First-principles data

crystal & symmetry & system & theory & remark & result & experimental value \\
\hline
SnSi5C6 & No. 25 & neutral vacancy on the carbon sublattice (site 1 of 4), 72-atom cell & DD-PBE0 & - & computed maximum gap around the Fermi energy 0.927 eV; largest single-site spin moment (m_max) 0.037 Bohr magnetons & - \\
AgNCO & No. 11 & substitutional tantalum impurity at the silver site, 1 in 8 & r2SCAN+D3(BJ) & - & computed maximum gap around the Fermi energy 0.412 eV; computed highest occupied to lowest unoccupied eigenvalue gap 0.337 eV & - \\
In4Ga2AlAs7 & No. 160 & neutral aluminum on the gallium site (site 1 of 2), 56-atom cell & HISS & - & computed maximum gap around the Fermi energy 0.880 eV; computed highest occupied to lowest unoccupied eigenvalue gap 0.880 eV & - \\
chalcopyrite ZnSiP2 & No. 122 & substitutional rhodium impurity at the silicon site, 25% Rh & HSE06 & doubtful & computed maximum gap around the Fermi energy 0.228 eV & ZnSiP2 (chalcopyrite, I-42d): band gap 2.1 eV (earlier experiments on single crystals) \\
As2Se3 & No. 12 & substitutional scandium impurity at the arsenic site (6-fold site), 1 in 12 & SCAN+rVV10 & - & computed maximum gap around the Fermi energy 0.890 eV; computed highest occupied to lowest unoccupied eigenvalue gap 0.890 eV & undoped As2Se3 (amorphous): optical gap 1.76 eV (298 K, Tauc gap) \\
Cs5Nb2S4Cl9 & No. 71 & substitutional tellurium impurity at the chlorine site (site 2 of 3), 1 in 18 & HSE06 & - & computed maximum gap around the Fermi energy 1.175 eV; computed highest occupied to lowest unoccupied eigenvalue gap 1.132 eV; total spin moment ms of the cell 1 Bohr magnetons; largest single-site spin moment (m_max) 0.380 Bohr magnetons & - \\
BiSF & No. 186 & - & DD-RSH-CAM & - & computed maximum gap around the Fermi energy 2.570 eV; computed highest occupied to lowest unoccupied eigenvalue gap 2.570 eV & - \\
CsAcS2 & No. 160 & neutral actinium on the cesium site, 28-atom cell & r2SCAN+rVV10 & doubtful: the moment doesn't fit the electron count, so bands are partly filled on this k-mesh & computed maximum gap around the Fermi energy 2.758 eV; computed highest occupied to lowest unoccupied eigenvalue gap 0.000 eV & - \\